According to HSE06 hybrid DFT, Br1 Cd1 Cl1 F1 K1 [No. 6] has a formation enthalpy of -1.84 eV per atom.
Experimentally, Ga1 Ni2 Ti1 (Fm-3m) has a formation enthalpy of -170 kJ/mol, or -0.4405 eV/atom (298 K, direct reaction calorimetry). At the DFT (PBEsol) level, Ga1 Ni2 Ti1 [No. 123] shows a formation enthalpy of -0.45 eV per atom.
At the AM05 level, Cd1 Hg1 Se7 Te1 Zn6 [No. 8] (remark: doubtful: it includes the strain energy of another functional's geometry) shows a formation enthalpy of -0.46 eV per atom.
At the HSE06 hybrid DFT level, Lu12AsPS8 [Amm2] shows a formation enthalpy of -1.74 eV per atom.
Experiment gives Se1 Zn1 (stilleite, F-43m) a formation enthalpy of -39.1 kcal/mol (298 K). According to r2SCAN meta-GGA, Se1 Zn1 [No. 136] has a formation enthalpy of -0.79 eV per atom.
According to DFT (PBEsol), CdHg3Se2S2 [Cmm2] has a formation enthalpy of -0.31 eV per atom.
According to SCAN, FrCsAu6Se4 [C2/m] (remark: doubtful: it includes the strain energy of another functional's geometry) has a formation enthalpy of -0.54 eV per atom.
According to rev-vdW-DF2, As3 Bi1 Cl4 Te4 [No. 8] (remark: doubtful: it includes the strain energy of another functional's geometry) has a formation enthalpy of -0.51 eV per atom.
According to HSE06 hybrid DFT, Cu1 Pd1 Sn2 [No. 164] (remark: doubtful: it includes the strain energy of another functional's geometry) has a formation enthalpy of -0.33 eV per atom.
According to rVV10, a two-dimensional crystal of 1T-NbTe2 [No. 164] (1L) has a formation enthalpy of -0.23 eV per atom.
According to r²SCAN+SOC, Hf2 Mo1 Si2 [No. 127] has a formation enthalpy of -0.82 eV per atom.
According to AM05, Ga1 In1 Se2 [No. 31] has a formation enthalpy of -0.45 eV per atom.
At the N12 level, In1 Pt1 Th1 [No. 189] (remark: doubtful: it includes the strain energy of another functional's geometry) shows a formation enthalpy of -0.99 eV per atom.
According to r²SCAN+SOC, Ga3 V5 [No. 119] (remark: doubtful: it includes the strain energy of another functional's geometry) has a formation enthalpy of -0.23 eV per atom.
At the HSE06 hybrid DFT level, Ag2 Au2 Pd5 Sn3 [No. 44] (remark: doubtful: it includes the strain energy of another functional's geometry) shows a formation enthalpy of -0.41 eV per atom.
At the PET-MAD-S 1.6 (machine-learned potential) level, K2Li2ThS4 [C2/m] shows a formation enthalpy of -1.85 eV per atom.
According to PET-OMat-S+D3(BJ) (machine-learned potential), Cd1 P1 S1 Se2 [No. 12] has a formation enthalpy of -0.37 eV per atom.
According to MS1, MgCd3SSe3 [Pm] (remark: doubtful: it includes the strain energy of another functional's geometry) has a formation enthalpy of -0.81 eV per atom.
According to r2SCAN meta-GGA, Ba1 Li1 P1 [No. 194] has a formation enthalpy of -1.11 eV per atom.
At the DFT (PBEsol) level, Pd3 Rb2 S4 [No. 70] shows a formation enthalpy of -0.78 eV per atom.
According to MACE-MPA-0 (machine-learned potential), Al2 Co3 Ga1 Mn3 Ta3 [No. 44] has a formation enthalpy of -0.35 eV per atom.
At the r2SCAN meta-GGA level, Ca4Rh2Zn3 [C2/m] shows a formation enthalpy of -0.41 eV per atom.
At the mBEEF level, Cs1 F1 I1 [No. 139] (remark: doubtful: it includes the strain energy of another functional's geometry) shows a formation enthalpy of -2.03 eV per atom.
At the BEEF-vdW level, Zr5NiZn4 [P4/mmm] (remark: doubtful: it includes the strain energy of another functional's geometry) shows a formation enthalpy of -0.28 eV per atom.
According to DFT (PBEsol), Ga1 La1 Pd4 [No. 65] has a formation enthalpy of -0.80 eV per atom.
According to DFT (PBEsol), Al1 Au1 Ga1 Mn1 Rh2 Ti2 [No. 24] has a formation enthalpy of -0.66 eV per atom.
According to DFT (PBEsol), Mo1 Si3 V2 Zr3 [No. 38] has a formation enthalpy of -0.70 eV per atom.
According to DFT (PBEsol), Ga7 N3 Sb4 [No. 146] has a formation enthalpy of -0.04 eV per atom.
According to r²SCAN+rVV10, Pt3 V1 Zn5 [No. 44] has a formation enthalpy of -0.44 eV per atom.
At the DFT-LDA level, Al1 As2 In3 P2 [No. 35] (remark: doubtful: it includes the strain energy of another functional's geometry) shows a formation enthalpy of -0.28 eV per atom.
In the lab, Sr2SiO4 (phase not stated) shows a formation enthalpy of -2304.5 kJ/mol (298 K). At the SevenNet-l3i5 (machine-learned potential) level, Sr2SiO4 [Fddd] shows a formation enthalpy of -3.00 eV per atom.
Experiment gives Ni1 Se1 (phase not stated) a formation enthalpy of -14.1 kcal/mol (298 K). According to MACE-MPA-0 (machine-learned potential), Ni1 Se1 [No. 176] has a formation enthalpy of -0.24 eV per atom.